Computed values

Task: estimate the PET-OMat-S (machine-learned potential) result for trigonal GaAl3N2Sb2 in No. 156.
Answer: volume 18.3 Å³ per atom

Q: What does DFT (LDA) give for orthorhombic zirconium germanate (ZrGeO4) in No. 65?
A: The volume is 11.0 Å³ per atom.
When ZrGeO4 (I41/a) is measured, the volume is 10.41 Å³/atom (diffraction).

Q: What does DFT (LDA) give for rhombohedral Li4SrSb2 in No. 166?
A: The volume is 21.6 Å³ per atom.

Task: estimate the r2SCAN+rVV10 result for Pb4Br4I3Cl in Cm.
Answer: volume 38.1 Å³ per atom

Task: estimate the DFT (LDA) result for tetragonal Ag2ZnPbTe4 in No. 121.
Answer: volume 31.3 Å³ per atom

Task: estimate the PET-MAD-S 1.6 (machine-learned potential) result for PtSi2 in Pnnm.
Answer: volume 16.0 Å³ per atom

Task: estimate the MACE-MPA-0 (machine-learned potential) result for rhombohedral BSiSbN4 in No. 146.
Answer: volume 14.8 Å³ per atom

Q: What does SevenNet-0 (machine-learned potential) give for monoclinic Au2Ga2SSe3 in No. 5?
A: The volume is 24.2 Å³ per atom.

Q: What does PET-MAD-S 1.6 (machine-learned potential) give for Mg2PtCu in P4/mmm (remark: doubtful: it relaxed to a cell whose proportions differ from the given one's by over 8%)?
A: The volume is 15.3 Å³ per atom.

Q: What does DFT (r2SCAN) give for monoclinic K2Li2PtO4 in No. 12?
A: The volume is 12.0 Å³ per atom.

Task: estimate the SevenNet-l3i5 (machine-learned potential) result for cubic Nb3WO8 in No. 221 (+0.8% axial strain in the [111] direction).
Answer: volume 10.7 Å³ per atom

Q: What does DFT (LDA) give for cesium silver bismuth chloride double perovskite ((001) plane strained biaxially by -2.4%)?
A: The volume is 27.9 Å³ per atom.
In the lab, unstrained Cs2AgBiCl6 (Fm-3m) shows a volume of 31.43 Å³/atom (293 K, diffraction).

Q: What does r2SCAN+D3(BJ)-ATM give for monoclinic CaMgSc4In6 in No. 12?
A: The volume is 22.9 Å³ per atom.

Q: What does DFT (r2SCAN) give for monoclinic RbCdSbBr2Cl4 in No. 5?
A: The volume is 34.5 Å³ per atom.

Task: estimate the hybrid DFT (HSE06) result for monoclinic Cs2SrMg2S4 in No. 12 ((001) plane strained biaxially by +1.6%).
Answer: volume 30.7 Å³ per atom

Task: estimate the MACE-MPA-0 (machine-learned potential) result for triclinic Zn6S2TeSe3 in No. 1 (-0.75% axial strain in the [001] direction).
Answer: volume 23.3 Å³ per atom